Computed values

Crystal; Space group; System; Method; Result; expt.
InPd5Zr4; P4/mmm; -1% uniaxial deformation along [110]; DFT (PBEsol); "N(E) within ~0.2 eV of EF 0.984 states/eV per atom; strain energy Es 0.274 meV atom⁻¹; σ (uniaxial, tension positive) -0.117 GPa"; -
Ni5Si; Cmmm; ε_biax = +0.8% in the (001) plane; PET-OMat-S (machine-learned potential); "strain energy Es 0.956 meV atom⁻¹; avg. in-plane stress (+ = tension) 1.745 GPa"; -
PS12Sb7; Pm; -; r²SCAN+D3(BJ); hole eff. mass (directional harmonic avg.) 1.087 m_0; -
bismuth oxysulfide (Bi2O2S); Pnnm; ε_biax = +1.5% in the (100) plane; r²SCANh; theoretical energy band gap 1.8 eV; -
Ru2CoNiAl4; P4/mmm; P4/mmm order with 33% unlike pairs; SevenNet-0 (machine-learned potential); E − E(P4/mmm order, 100% unlike pairs) -18.97 meV atom⁻¹; -
BiRhSe; P2_13; ε_biax = +3% in the (111) plane; sX-LDA; theoretical lowest direct bandgap 0.727 eV; -
antimony telluride (Sb2Te3); P-3m1; +1% uniaxial deformation along [1-100]; GW (G0W0@r²SCAN); theoretical energy band gap 0.6 eV; unstrained Sb2Te3 (R-3m): band gap = 0.28 eV
γ-lithium phosphate; -; ε_biax = +3% in the (010) plane; r2SCAN meta-GGA; lowest zone-center optical phonon frequency (negative if imaginary) 86.31 1/cm; -